Simulation summary

[DFT-r2SCAN] Pd2AgCuIn (11-20) (space group R3m, rhombohedral), d_slab = 7.2 Å: vacuum work function = 4.33 eV
[PET-OMat-S (machine-learned potential)] ordered HgSe0.5Te0.5 (110) (space group Pmn2_1, orthorhombic), d_slab = 8.0 Å: E_surf = 0.17 J/m2
[DFT-HSE06] SrCaGe (space group F-43m), (110) surface, 10.4 Å film: CBM depth below vacuum = 2.69 eV
[DFT-r2SCAN] Pd6B (space group C2/c): electronic density of states near the Fermi level (within about 0.4 eV) = 0.893 states/eV per atom
[MACE-MPA-0 (machine-learned potential)] AlB2-type TiB2 (space group P6/mmm, hexagonal), In atom occupying a Ti lattice site, on 1 of 8 sublattice sites: substitution energy E_sub = 6.63 eV
[WC] MgHgBeS3 (11-20) (space group P3m1, trigonal), d_slab = 5.8 Å: CBM depth below vacuum = 3.78 eV
[PET-OMat-S (machine-learned potential)] ordered Ga2Se0.5S0.5Te2 (space group Cm, monoclinic): incompressibility = 21 GPa
[DFT-PBEsol] SrCuAl2 (space group R-3m, rhombohedral), Eu atom occupying a Sr lattice site, on 1 of 8 sublattice sites: electronic density of states near the Fermi level (within about 0.4 eV) = 0.760 states/eV per atom, spin polarization near EF = 22.34 %, total spin magnetic moment of the cell = 7.927 μB, maximum local spin moment = 6.869 μB
[r2SCAN+rVV10] HMnNiO3 (space group Cmc2_1, orthorhombic), neutral vacancy on the Mn sublattice, supercell size: 24 atoms, reference: pure elements: E_form = 6.29 eV
[DFT-r2SCAN] In5Al2SiSb6 (space group P1, triclinic), near pair: cell parameter a = 7.810 Å, b lattice parameter = 7.782 Å, cell parameter along the c axis = 16.15 Å, minimum distance between the two silicon atoms = 4.422 Å
[DFT-PBEsol] Ba2Ag4SnGe3 (space group Amm2): cell volume per atom = 23.1 A^3/atom
[DFT-HSE06] epsilon-TaN (space group P-62m, hexagonal), Cu atom occupying a Ta lattice site (3-fold site), on 1 of 18 sublattice sites: electronic density of states near the Fermi level (within about 0.4 eV) = 0.148 states/eV per atom
[r2SCAN+rVV10] SnNb2MoS8 (space group P3m1, trigonal), neutral vacancy on the S sublattice (site 7 of 8), supercell size: 36 atoms, reference: pure elements: E_form = 3.31 eV
[DFT-PBEsol] HfZr2Ag (110) (space group P4/mmm, tetragonal), d_slab = 8.9 Å: vacuum work function = 3.89 eV
[DFT-r2SCAN] antifluorite Li2O (311), d_slab = 9.7 Å: calculated energy gap = 3.04 eV [observed: bulk Li2O (Fm-3m): optical gap 6.6 eV (optical absorption)]
[rev-vdW-DF2] ordered Hf0.5Ti0.5S1.5Se0.5 (space group Cm, monoclinic), P atom occupying a S lattice site (site 6 of 6), on 1 of 18 sublattice sites: calculated energy of the lowest unoccupied state relative to the highest occupied state = 0.000 eV
[DFT-r2SCAN] ordered ZnSe0.5S0.25Te0.25 (space group I-42m, tetragonal): C33 = 90.04 GPa, C44 = 42.65 GPa, maximum zone-centre phonon frequency ω_max of the modelled cell = 294.6 cm^-1, Hill-averaged Poisson ratio = 0.294, polycrystalline P-wave velocity = 4.496 km s⁻¹, vt (polycrystal) = 2.428 km s⁻¹
[MS0] Mg4RhAu2Ag (space group R-3m), Cd substituting for Mg (next to 3 Ag, 4 Au, 6 Mg and 1 Rh), 1 in 16: electronic density of states near the Fermi level (within about 0.4 eV) = 0.320 states/eV per atom
[TM] CaAuAs (11-20) (space group P6_3mc, hexagonal), d_slab = 4.4 Å: calculated energy gap = 0.56 eV
[GFN1-xTB (tight binding)] TaNb2MoS8 (space group Pmm2, orthorhombic): electronic density of states near the Fermi level (within about 0.4 eV) = 0.697 states/eV per atom
[DFT-PBEsol] Co2P2O7 (space group C2/m), (110) surface, 5.0 Å film: maximum local spin moment = 2.494 μB
[HISS+SOC] ZrPt4S5Se5 (space group Cm), sheet, 2 layers (remark: doubtful): CBM depth below vacuum = 4.79 eV
[AM05] SrGa2Te4 (space group Cccm, orthorhombic) (remark: doubtful: it includes the strain energy of another functional's geometry): enthalpy of formation = -0.72 eV per atom
[TASK] Ga6P3As2Sb (space group Pm, monoclinic), neutral vacancy on the P sublattice (site 2 of 3), supercell size: 24 atoms: calculated energy of the lowest unoccupied state relative to the highest occupied state = 0.000 eV